Calculated properties

## GeSi₅ (Imm2, #44)
GFN1-xTB (tight binding) results
shear modulus (Hill average): 44.03 GPa
Young's modulus (Hill average): 112.0 GPa

## In2GaAsSb2 (Imm2), on the lattice of In2GaPSb2
PBE results
mean distance to the nearest neighbour: 2.621 Å
mean distance from the As site to its 4 nearest neighbours: 2.604 Å

## LaCuOS (P4/nmm)
AM05 results
calculated smallest direct gap: 1.699 eV
lab value: band gap 3.1 eV (ZrCuSiAs type, direct)

## SnZrTe₄ (Cmmm, #65)
HSE06 results
calculated band gap: 0.00 eV

## TiSn₂Ba₃O₉ (P4/mmm, #123), +1.6% biaxial strain in the (100) plane, other dimensions held
rigid-ion Morse (force field) results
energy relative to the unstrained cell: 7.493 meV/atom
mean in-plane stress, positive in tension: 5.260 GPa

## Tl2ClI (Amm2), -4.5% uniaxial strain along [100], other dimensions held
HSE06 results
calculated smallest direct gap: 2.413 eV

## Mo₂W₃Nb (Amm2, #38), +1.5% uniaxial strain along [010]
r2SCAN results
volume: 16.3 Å³ per atom

## Ba₃BPO₃ (P6₃/mmc, #194), -1% biaxial strain in the (0001) plane
r2SCAN results
volume: 22.2 Å³ per atom
lab value: unstrained Ba3BPO3 (P63/mmc): volume 22.13 Å³/atom (diffraction)

## MgTiAgTl (F-43m), on the lattice of MgHfAgTl
r2SCAN results
remark: doubtful
lowest optical phonon at the zone centre (negative if imaginary): 69.87 cm⁻¹

## beta-lithium nitride (P6₃/mmc, #194), +0.75% biaxial strain in the (10-10) plane
PBE results
calculated smallest direct gap: 2.212 eV

## LaLuY2O6 (P3m1), -1.5% biaxial strain in the (0001) plane
rev-vdW-DF2 results
remark: doubtful: it includes the strain energy of another functional's geometry
energy relative to the unstrained cell: 4.063 meV/atom

## Ga2TeSe (P3m1), +1.6% uniaxial strain along [11-20]
PBE+D3(BJ) results
remark: doubtful: the gap is so narrow that the bands may be crossed or inverted
calculated smallest direct gap: 0.150 eV
lab value: GaTe0.5Se0.5 (alloy, monoclinic, C2/m): band gap 1.8 eV (nanostructure, photoluminescence)

## tetradymite-type Sb2SeTe2 (R-3m), +2.25% uniaxial strain along [11-20]
rev-vdW-DF2 results
energy relative to the unstrained cell: 2.630 meV/atom
uniaxial stress, positive in tension: 1.208 GPa

## Sb₄P₃I₃ (Pm, #6), at 4 GPa
MACE-MPA-0 (machine-learned potential) results
volume: 27.8 Å³ per atom

## Pb4S2SeTe (Pm), +0.75% biaxial strain in the (100) plane
PBE results
hole mass (harmonic mean over directions): 0.254 m_e

## ordered Ge₀.₂₅Si₀.₇₅ (P3m1, #156), +1.2% biaxial strain in the (0001) plane
PBE0@PBE results
calculated smallest direct gap: 1.573 eV

## Mo₄Te₃ (R-3m, #166), +0.8% biaxial strain in the (0001) plane
PET-OMAD-S (machine-learned potential) results
energy relative to the unstrained cell: 1.529 meV/atom
mean in-plane stress, positive in tension: 1.637 GPa

## FeCo2Pd (P4mm)
SevenNet-0 (machine-learned potential) results
remark: without LO-TO splitting
top optical phonon: 285 cm⁻¹

## NiPtCo₂Fe₄ (C2/m, #12), +1% biaxial strain in the (001) plane
PBE results
longest distance from Co to its first shell of neighbours: 2.638 Å
strain normal to the (001) plane: -0.687 %

## AlInCdO₄ (R3m, #160), at 15 GPa
PBE results
lattice constant a: 3.248 Å
lattice constant c: 26.82 Å
density: 6.469 g/cm³
mean distance to the nearest neighbour: 1.962 Å
shortest distance from Al to its first shell of neighbours: 1.815 Å
longest distance from Al to its first shell of neighbours: 1.876 Å

## PtSTe (R3m, #160)
r²SCAN+rVV10 results
remark: without LO-TO splitting
top optical phonon: 240 cm⁻¹

## greenockite (cadmium sulfide)
AM05 results
bulk modulus: 56 GPa
lab value: bulk modulus 59 GPa (hexagonal, polycrystal, 293 K)

## rock salt strontium telluride (Fm-3m, #225)
r2SCAN results
mean electron mass: 0.36 electron masses

## potassium nonachlorodimolybdate(III) (K₃Mo₂Cl₉) (P6₃/mmc, #194), +1.2% biaxial strain in the (0001) plane
PBE results
largest spin moment on one atom: 1.612 μB
energy relative to the unstrained cell: 0.324 meV/atom
mean in-plane stress, positive in tension: 0.300 GPa

## CuAgZr₄ (C2/m, #12), +0.75% biaxial strain in the (010) plane
LDA results
density of states within about 0.2 eV of the Fermi level: 0.702 states/eV per atom

## ordered InP₀.₅As₀.₂₅Sb₀.₂₅ (P-4m2, #115)
r2SCAN results
lowest optical phonon at the zone centre (negative if imaginary): 42.37 cm⁻¹

## PtIrAlAs (Pmn21)
PBEsol results
remark: doubtful: it includes the strain energy of another functional's geometry
energy of formation: -0.51 eV per atom

## ordered AgInSe₀.₅Te₁.₅ (Pm, #6), Pm order with 50% unlike pairs
PBEsol results
density of states within about 0.4 eV of the Fermi level: 0.199 states/eV per atom
energy relative to the C2 order: 52.17 meV/atom

## manganese(II) iodide (MnI₂) (P-3m1, #164)
LDA+U results
remark: not the ground state
lowest optical phonon at the zone centre (negative if imaginary): 68.76 cm⁻¹

## rock-salt LaTe (Fm-3m)
PET-OMAD-S (machine-learned potential) results
bulk modulus: 78 GPa
lab value: bulk modulus 55 GPa

## SnSSe (P6₃mc, #186), -0.8% biaxial strain in the (0001) plane
PBE+D3(BJ) results
remark: without LO-TO splitting
top optical phonon: 322 cm⁻¹

## CsKMoF6 (F-43m)
PBE results
density of states within about 0.2 eV of the Fermi level: 0.819 states/eV per atom
spin polarisation near the Fermi level: 100 %
largest spin moment on one atom: 1.038 μB